DFT results

HSE06 run on Co₃BO₇P in Cm finished: calculated smallest direct gap = 4.59 eV
HSE06 run on K2NiF4-type MgRb₂F₄ in I4/mmm finished: calculated smallest direct gap = 8.74 eV, calculated Eg^SOC = 8.59 eV
HSE06 run on Ca₃Sr₂As₄ in P2₁/c finished: calculated smallest direct gap = 1.16 eV, calculated Eg^SOC = 1.03 eV
r2SCAN run on NaRbSb₂O₄ in C2 finished: calculated smallest direct gap = 2.78 eV, calculated Eg^SOC = 2.64 eV
r2SCAN run on Rb4BaSi3O9 in Ama2 finished: calculated smallest direct gap = 4.89 eV
HSE06 run on Rb2Cu3F8 in C2/m finished: calculated smallest direct gap = 4.47 eV
r²SCAN+rVV10 run on MgN₂Cl₂ in C2/m finished: calculated smallest direct gap = 6.20 eV
HSE06 run on CrFeRbF₆ in C2 finished: calculated smallest direct gap = 4.24 eV
HSE06 run on pyrochlore Os₂Cd₂O₇ finished: calculated smallest direct gap = 1.67 eV; vs expt.: smallest direct gap = 0.16 eV (pyrochlore, 0 K, optical conductivity)
HSE06 run on Eu2BiVO6 in Cmc21 finished: calculated smallest direct gap = 1.07 eV, calculated Eg^SOC = 1.00 eV
HSE06 run on MnZnAg₂O₄ in P2/m finished: calculated smallest direct gap = 1.97 eV
HSE06 run on CaFe₂Se₄O₁₂ in P1 finished: calculated smallest direct gap = 3.33 eV
GW (G₀W₀@r²SCAN) run on Lu4Zr3O12 in P1 finished: calculated smallest direct gap = 6.63 eV, quasiparticle weight at the valence band maximum = 0.78, QP renormalization factor Z_CBM = 0.82, calculated Eg^SOC = 6.42 eV, calculated SOC-corrected minimum direct gap = 6.46 eV
HSE06 run on Ba2PbOsO6 in P-1 finished: calculated smallest direct gap = 0.75 eV
HSE06 run on delafossite CrAgO₂ in R3̄m finished: calculated smallest direct gap = 3.76 eV; vs expt.: smallest direct gap = 2.9 eV (powder, diffuse reflectance)
HSE06 run on IrSiTe in P2₁/c finished: calculated smallest direct gap = 1.75 eV, calculated Eg^SOC = 1.51 eV, calculated SOC-corrected minimum direct gap = 1.73 eV